DFT results

crystal; symmetry; system; theory; remark; result; observed
orthorhombic ordered Ga0.875Al0.125Sb; Pmm2, No. 25; -; LDA; -; incompressibility 56 GPa; -
hexagonal titanium tantalum nitride (TiTaN2); P-6m2, No. 187; -; MACE-MPA-0 (machine-learned potential); -; incompressibility 287 GPa; -
rhombohedral intermetallic Ag2Co3; R-3m, No. 166; -; r²SCAN; -; net spin moment 1.09 μB per atom; -
cubic KTaO3; -; -1.2% biaxial strain in the (001) plane; SCAN; -; cell volume per atom 12.4 Å³ per atom; unstrained KTaO3 (Pm-3m): volume = 12.69 Å³/atom (298 K, diffraction)
w-BN; -; -; GGA-PBEsol; -; incompressibility 386 GPa; bulk modulus = 375 GPa (synchrotron powder diffraction in a diamond anvil cell to 66 GPa)
orthorhombic intermetallic RbMnSn4; Pnma, No. 62; -; GGA-PBE; -; net spin moment 0.53 μB per atom; -
tetragonal Sr2FeO3Cl; P4/nmm, No. 129; spins alternating (100) planes; GGA-PBEsol; doubtful; density of states within about 0.4 eV of the Fermi energy 0.277 states/eV per atom; -
diamond cubic Sn; -; -; WC; -; "density of states within about 0.2 eV of the Fermi energy 0.064 states/eV per atom; Hill shear modulus 21.72 GPa; aggregate Young's modulus Y (VRH) 55.71 GPa; elastic modulus C11 63.33 GPa; elastic modulus C12 32.41 GPa; elastic modulus C44 27.28 GPa"; "C11 = 69 GPa (cubic, single crystal), C12 = 29.3 GPa (gray tin, 300 K), C44 = 36.2 GPa (gray tin); Sn (I41/amd): Young's modulus = 55 GPa (polycrystal, rolled); Sn (body-centred tetragonal, I41/amd): shear modulus = 19 GPa"